Simulation summary

HSEsol predicts that orthorhombic LaScO3 has a calculated direct gap E_g,dir of 5.839 eV. Experimentally, LaScO3 (Pnma) has a band gap of 6.0 eV (onset of optical conductivity).
DFT-PBE gives LuTiO3Cl (C2/m) (+0.8% biaxial strain in the (010) plane) a calculated direct gap E_g,dir of 3.141 eV.
HSE06@PBE predicts that InAlS3 (P63/mmc) (at 6 GPa) has a calculated direct gap E_g,dir of 2.486 eV.
HSE06@PBE gives Ca3PbF8 (Cmmm) a calculated direct gap E_g,dir of 6.454 eV.
HSE06@PBE predicts that BaCaHf2O6 (P4/mmm) (at the lattice parameters of BaSrHf2O6) has a calculated direct gap E_g,dir of 5.746 eV.
HSEsol predicts that Pb2ZrTiO6 (Imm2) ([010]–[001] shear strain: +1.5%) has a calculated direct gap E_g,dir of 4.223 eV.
HSE06@PBE predicts that GaAl2PAs2 (P3m1) ([0001] axis strained uniaxially by -0.5%) has a calculated direct gap E_g,dir of 2.216 eV.
DFT-r2SCAN gives Sc2TaVO8 (I-4) (-3% biaxial strain in the (001) plane) a calculated direct gap E_g,dir of 2.957 eV.
GW (G0W0 from PBE) gives GaP (at p = 3 GPa) a calculated direct gap E_g,dir of 2.967 eV. As measured, GaP (sphalerite, F-43m) at ambient pressure has a smallest direct gap of 2.9 eV.
HSE06@PBE gives Si2N2O (Cmc21) (+2% uniaxial deformation along [001], cell otherwise fixed) a calculated direct gap E_g,dir of 6.316 eV.
GW (G0W0 from PBEsol) gives BaTiO2S (Pm) (-0.8% uniaxial strain along [010]) a calculated direct gap E_g,dir of 3.449 eV.
DFT-r2SCAN gives LaYAlGaO6 (R3) (under biaxial strain of +1.5% in the (0001) plane) a calculated direct gap E_g,dir of 4.919 eV.